{"compound": "Sr₂TaNO₃", "space_group": "Cmcm", "system": "under biaxial strain of -3.6% in the (010) plane, other dimensions fixed", "method": "HSE", "theoretical band gap [eV]": 1.84}
{"compound": "Al7P3As2Sb2", "space_group": "R3m", "method": "r²SCAN", "theoretical band gap [eV]": 0.49}
{"compound": "TaMoN₂", "space_group": "Cmc2₁", "method": "LAK", "theoretical band gap [eV]": 0.00}
{"compound": "Ga3Al2Sb5", "space_group": "Imm2", "method": "GW (G₀W₀@r2SCAN)", "theoretical band gap [eV]": 1.40, "measured": "Al0.4Ga0.6Sb (alloy, F-43m): band gap = 1.16 eV (300 K, cast ingot, p-type 8.6e17 to 2.8e18 cm-3, optical)"}
{"compound": "In4Au4BiSb3", "space_group": "P-43m", "system": "on the lattice of In4Ni4BiSb3", "method": "AM05", "theoretical band gap [eV]": 0.00}
{"compound": "Sn₃GeSi", "space_group": "R3m", "method": "HSE", "theoretical band gap [eV]": 0.00}
{"compound": "CaAgAuIn", "space_group": "F4̄3m", "method": "HISS", "theoretical band gap [eV]": 0.00}
{"compound": "Mo₂RhAl₉", "space_group": "P312", "method": "vdW-DF-C09", "theoretical band gap [eV]": 0.00}
{"compound": "CaRhPtO₆", "space_group": "P312", "method": "r²SCAN", "theoretical band gap [eV]": 0.00}
{"compound": "Zr₄N", "space_group": "Cmmm", "method": "TPSS", "theoretical band gap [eV]": 0.00}
{"compound": "Ni₂MnCu", "space_group": "C2/c", "method": "PBEsol+SOC", "remark": "not the ground state", "theoretical band gap [eV]": 0.00}
{"compound": "SnS2", "space_group": "Fd-3m", "system": "-3.6% uniaxial strain along [001], other dimensions held", "method": "RS-DDH", "theoretical band gap [eV]": 2.10, "measured": "unstrained SnS2 (P-3m1): optical gap = 2.29 eV (300 K, piezoreflectance)"}
{"compound": "AlSb", "space_group": "F-43m", "method": "WC", "theoretical band gap [eV]": 1.14, "measured": "band gap = 1.58 eV (zincblende, 300 K)"}
{"compound": "ZrSi₅C₆", "space_group": "R3", "method": "HSE", "theoretical band gap [eV]": 1.96}
{"compound": "Cu2CdGeSe3S", "space_group": "P1", "method": "r2SCANh", "theoretical band gap [eV]": 1.01}
{"compound": "SnHg₃Se₂Te₂", "space_group": "Fmm2", "method": "M06-SX", "theoretical band gap [eV]": 0.00}